{"formula": "monoclinic ordered WVS2.5Te1.5", "sg": "Pm", "case": "-0.75% biaxial strain in the (100) plane", "xc": "r²SCAN+D3(BJ)", "volume [Å³/atom]": 20.5}
{"formula": "tetragonal Nb-Au compound Nb3Au4", "sg": "I4/mmm", "xc": "SG4", "volume [Å³/atom]": 17.1}
{"formula": "orthorhombic tin telluride (SnTe)", "sg": "Pnma", "xc": "rev-vdW-DF2", "volume [Å³/atom]": 32.1, "measured": "SnTe (Fm-3m): volume 31.11 Å³/atom (diffraction)"}
{"formula": "CaAu5Si2", "sg": "Immm", "xc": "HSE06", "volume [Å³/atom]": 19.1}
{"formula": "InGa3Sb2As2", "sg": "P3m1", "xc": "PBEsol+D3", "volume [Å³/atom]": 26.6}
{"formula": "hexagonal sodium tantalum vanadium sulfide Na2TaVS4", "sg": "P-6", "xc": "PBEsol", "volume [Å³/atom]": 16.7}
{"formula": "rhombohedral SrB2PbS6", "sg": "R-3", "xc": "r2SCAN", "volume [Å³/atom]": 23.9}
{"formula": "monoclinic titanium platinum silicide Ti3PtSi4", "sg": "Pm", "case": "+0.75% uniaxial strain along [001]", "xc": "PBEsol", "volume [Å³/atom]": 14.5}
{"formula": "Ti2V2C3", "sg": "R3m", "xc": "PET-OMat-S (machine-learned potential)", "volume [Å³/atom]": 10.7}
{"formula": "orthorhombic Ba-Ru-Ga compound BaRu2Ga5", "sg": "Immm", "xc": "HSE06", "volume [Å³/atom]": 21.1}
{"formula": "cubic Lu2NO", "sg": "Fd-3m", "xc": "PBEsol", "volume [Å³/atom]": 12.7}
{"formula": "tetragonal Be-Co-Ir-Al compound Be8CoIrAl2", "sg": "P-4m2", "case": "+0.5% uniaxial strain along [100]", "xc": "PBEsol", "volume [Å³/atom]": 9.1}
{"formula": "Cs2PbHfSe4", "sg": "P2/m", "xc": "SCAN+rVV10", "volume [Å³/atom]": 31.7}
{"formula": "tetragonal Li-In compound Li3In", "sg": "I4/mmm", "xc": "HSE12s", "volume [Å³/atom]": 18.5}
{"formula": "3R-gallium selenide", "case": "+1.5% uniaxial strain along [11-20]", "xc": "rev-vdW-DF2", "volume [Å³/atom]": 25.1, "measured": "unstrained GaSe (P63/mmc): volume 24.24 Å³/atom (diffraction)"}
{"formula": "SrIr2O6", "sg": "P-31m", "xc": "PBEsol", "remark": "doubtful", "volume [Å³/atom]": 13.9}